Computed values

Calculations on BaNi₂P₂(101) [I4/mmm] (7.5 Å film) with GGA-PBE yield a density of states N(E) averaged over approximately EF ± 0.2 eV of 0.755 states/eV per atom.
Calculations on zinc blende SiGe(110) (7.9 Å film, hydrogen-capped) with WC yield an EA of 3.42 eV.
With GGA-PBEsol, we obtain for TaW3Ag [Cm] a unit-cell edge length a of 13.27 angstrom, a length of lattice vector b of 4.552 angstrom, a length of lattice vector c of 2.702 angstrom, a volumetric mass density of 17.24 g/cc, a mean nearest-neighbour distance of 2.702 angstrom and a β (conventional cell) of 97.36 degrees.
With r2SCAN meta-GGA, we obtain for LuInAl₂O₆ [R3] (remark: doubtful: it includes the strain energy of another functional's geometry) a mixing energy relative to InAlO₃ and LuAlO₃ in the R3c structure of 12.15 meV/atom.
Calculations on the (110) surface of AuGaAl [P4mm] (12.9 Å film) with r2SCAN meta-GGA yield an electron work function of 4.69 eV.
With DFT-LDA, we obtain for a W-for-Ti substitution (W_Ti) (next to 2 C and 4 N) in Ti₅CN₄ [I4/m] (1 in 15) a density of states N(E) averaged over approximately EF ± 0.4 eV of 0.408 states/eV per atom.
With GGA-PBEsol, we obtain for a neutral W-site vacancy (V_W) in a sheet of NbWS₂Se₂ (36-atom cell) a density of states N(E) averaged over approximately EF ± 0.4 eV of 0.520 states/eV per atom.
With DFT-LDA, we obtain for the (010) surface of Al4PAs2Sb [Cm] (4.1 Å film) an EA of 3.98 eV.
Measurements on undoped CaCd2P2 (P-3m1) find a band gap of 1.58 eV (powder, photoluminescence). Calculations on an Al-for-Cd substitution (Al_Cd) in CaCd₂P₂ [P3̄m1] (1 in 12) with HSE03 yield a calculated maximum bandgap in the neighbourhood of the Fermi energy of 1.273 eV and a calculated energy separation between the highest filled and lowest empty states of 0.000 eV.
With optB86b-vdW, we obtain for W₃CrMo₂N₆ [R3] a density of states N(E) averaged over approximately EF ± 0.4 eV of 0.541 states/eV per atom.
Calculations on a 2D form of BiSbSe₂Te [P2/m] (1 layer) with PBE+D3(BJ) yield a cleavage energy of 0.41 J m⁻².
Calculations on ReSTe(001) [F4̄3m] (10.0 Å film) with GGA-PBE yield an electron work function of 4.60 eV.
With GGA-PBEsol, we obtain for CoNiSi₄(112̄0) [R3̄m] (7.5 Å film) a surface energy of 1.76 J m⁻².
Calculations on a neutral Sn-site vacancy (V_Sn) (site 1 of 3) in Sn₃Ge₂SiN₈ [Pm] (28-atom cell) with DFT-LDA yield a cell spin magnetic moment of 4 μB and a maximum atom-resolved spin moment of 0.911 μB.
With PBE+D3, we obtain for In4GaAs2Sb3 [Cm] a calculated energy gap of 0.00 eV.
With RPBE, we obtain for Ta₂O₅(010) [Cmmm] (13.1 Å film) a surface energy of 0.48 J m⁻².
With GGA-PBE, we obtain for Hg3SI [Pm-3m] a calculated energy gap of 0.00 eV.
With GGA-PBE, we obtain for NiSb₂(010) [Pnnm] (15.9 Å film) a mean nearest-neighbour distance of 2.531 angstrom, a vertical distance between the film's topmost and bottommost nuclei of 14.53 angstrom and a minimum nearest-neighbour distance of 2.487 angstrom.
Calculations on Y4TaSbNb2O16 [C2] with r2SCAN meta-GGA (remark: doubtful: it includes the strain energy of another functional's geometry) yield a mixing energy relative to Y₂TaNbO₈ and Y₂SbNbO₈ in the C2 structure of -0.861 meV/atom.
With r2SCAN+D3(BJ), we obtain for a 2D form of Pt₄SSe₇ [Pm] (1 layer) (remark: doubtful) an EA of 4.46 eV.
Calculations on Si₄CGe₃ [R3m] with revTPSS yield a density of states N(E) averaged over approximately EF ± 0.4 eV of 0.074 states/eV per atom.
Calculations on C40 TaSi₂ [P6₂22] with GGA-PBE yield a density of states N(E) averaged over approximately EF ± 0.2 eV of 0.331 states/eV per atom.
Calculations on the (010) surface of YTaO4 [P21/c] (7.4 Å film) with RPBE yield a VBM depth below vacuum of 7.29 eV.
Calculations on Ag [Cmcm] with PBE+D3(BJ) yield a density of states N(E) averaged over approximately EF ± 0.4 eV of 0.260 states/eV per atom.
Calculations on HfGeO4 [Cmmm] with GGA-PBEsol yield a unit-cell edge length a of 6.535 angstrom, a length of lattice vector b of 6.652 angstrom, a length of lattice vector c of 3.050 angstrom, a volumetric mass density of 7.894 g/cc, a mean nearest-neighbour distance of 1.942 angstrom and a minimum nearest-neighbour distance of 1.897 angstrom.
With GGA-PBEsol, we obtain for Ga₂Al₂PNSb₂ [P2] a bulk modulus B0 of 73 GPa.
Calculations on L21 CrCo₂Al with GGA-PBEsol yield a density of states N(E) averaged over approximately EF ± 0.4 eV of 0.901 states/eV per atom, a spin polarization near the Fermi level of 86.19 % and a maximum atom-resolved spin moment of 1.494 μB.
Calculations on alpha-MgH₂(100) (11.2 Å film) with HSE06 hybrid DFT yield a VBM depth below vacuum of 6.78 eV.
Experiment gives Si3N4 (amorphous) an electron affinity of 2 eV. Calculations on the (0001) surface of β-Si3N4 [P63/m] (4.4 Å film) with GGA-PBEsol yield an EA of 4.63 eV.
With r2SCAN+D3(BJ), we obtain for a 2D form of CdSiS₃ [P3m1] (2 layers) (remark: doubtful) an electron work function of 4.95 eV.
With DFT-LDA, we obtain for MnP(100) [Pnma] (5.2 Å film) an electron work function of 5.00 eV.
With GGA-PBEsol, we obtain for a Ge-for-Al substitution (Ge_Al) (site 3 of 5) in GaAl₅As₄Sb₂ [P1] (1 in 10) a substitution energy E_sub of 1.41 eV.